Br2ClCuNa2 in P3m1, No. 156 by PBE+D3(BJ) => volume 21.9 Å³ per atom
MgSO4 in Cmcm, +1.8% shear strain between [010] and [100] by CHGNet 0.3.0 (machine-learned potential) => energy relative to the unstrained cell 0.516 meV/atom, shear stress 0.727 GPa
wurtzite cadmium selenide by WC => calculated smallest direct gap 0.494 eV; vs measured: band gap 1.74 eV (α, 298 K)
hafnia in P4_2/nmc, No. 137, at 2.5 GPa by PET-OMAD-S (machine-learned potential) => volume 10.7 Å³ per atom; vs measured: HfO2 (P21/c) at ambient pressure: volume 11.53 Å³/atom (diffraction)
Al2Co2Hf in Pbcm, No. 57 by PBE => formation energy -0.50 eV per atom
wurtzite indium(III) nitride, +1% biaxial strain in the (0001) plane by PBEsol => lattice constant a 3.574 Å, lattice constant c 5.670 Å, density 6.821 g/cm³, mean distance to the nearest neighbour 2.168 Å, shortest distance from N to its first shell of neighbours 2.168 Å, longest distance from N to its first shell of neighbours 2.171 Å; vs measured: unstrained InN (hexagonal, P63mc): a = 3.533, c = 5.693 Å; unstrained InN (wurtzite, P63mc): density 6810 kg/m³ (300 K)
Au5Sr in P6/mmm, No. 191 by PBEsol => density 14.36 g/cm³, lattice constant a 5.585 Å; vs measured: a = 5.627, c = 4.616 Å (diffraction)
Al2SSe in P3m1, No. 156, P3m1 order with 33% unlike pairs by HSE06@PBE => calculated band gap 2.07 eV